Simulation summary

- K2PdC2 (P-3m1), neutral C interstitial, 30-atom cell: DFT-PBEsol calculated widest gap near the Fermi level 0.538 eV, calculated gap between filled and empty levels 0.439 eV [lab value: K2PdC2 (P-3m1): optical gap 2.55 eV (at the absorption edge's inflection point, at an unstated temperature, by diffuse reflectance, on a powder)]
- tetragonal Ge₂SiN₄ (I4̄2d), silicon-site vanadium, 1 in 4: revPBE calculated widest gap near the Fermi level 1.443 eV, calculated gap between filled and empty levels 0.517 eV
- SnPtS3Se (Ima2), neutral Se-on-S antisite (next to 2 Pt and 1 Sn), 24-atom cell: revTPSS calculated widest gap near the Fermi level 0.529 eV, calculated gap between filled and empty levels 0.529 eV
- monoclinic In₅AlAs₆ (Cm): r²SCAN+D3(BJ) calculated widest gap near the Fermi level 0.499 eV, calculated gap between filled and empty levels 0.499 eV
- BN (P-6m2), neutral B vacancy (site 1 of 2), 48-atom cell: SCAN calculated widest gap near the Fermi level 2.544 eV, calculated gap between filled and empty levels 0.000 eV [lab value: undoped BN (P-6m2): optical gap 6.04 eV (deep-UV cryogenic micro-photoluminescence of the exciton)]
- Ge3Si5 (Pm), P substituting for Si (site 1 of 5), 1 in 20: SCAN calculated widest gap near the Fermi level 0.725 eV, calculated gap between filled and empty levels 0.000 eV
- triclinic ordered In₀.₂₅Ga₀.₇₅P₀.₇₅As₀.₂₅ (P1): DFT (LDA) calculated widest gap near the Fermi level 0.780 eV, calculated gap between filled and empty levels 0.780 eV
- beta-indium(II) selenide, neutral selenium vacancy, under +1.5% of biaxial strain in the (0001) plane, 32-atom cell: DFT (LDA) (remark: doubtful) calculated widest gap near the Fermi level 0.287 eV [lab value: InSe (P63/mmc): band gap 1.34 eV (as the energy of the lowest free exciton, at 17 K, by optical absorption, on a single crystal)]
- Ga5AlN6 (Cm), Si substituting for Ga (site 3 of 5), 1 in 15: PBE+D3 (remark: doubtful) calculated widest gap near the Fermi level 2.182 eV
- O3-NaRhO₂, sodium-site calcium, 25% Ca: DFT-PBEsol calculated widest gap near the Fermi level 1.111 eV, calculated gap between filled and empty levels 0.000 eV [lab value: undoped NaRhO2 (R-3m): band gap 1.8 eV (298 K, UV-vis diffuse reflectance)]
- rhombohedral NaCrSe₂ (R3̄m), chromium-site platinum, 14.3% Pt: DFT-PBEsol (remark: doubtful: the moment doesn't fit the electron count, so bands are partly filled on this k-mesh) calculated widest gap near the Fermi level 0.664 eV, calculated gap between filled and empty levels 0.000 eV
- Si (I41/amd), neutral O interstitial, under +1% of biaxial strain in the (001) plane, 32-atom cell: DFT-HSE06 calculated widest gap near the Fermi level 1.114 eV, calculated gap between filled and empty levels 1.114 eV [lab value: undoped Si (phase not stated): band gap 1.12 eV (near room temperature)]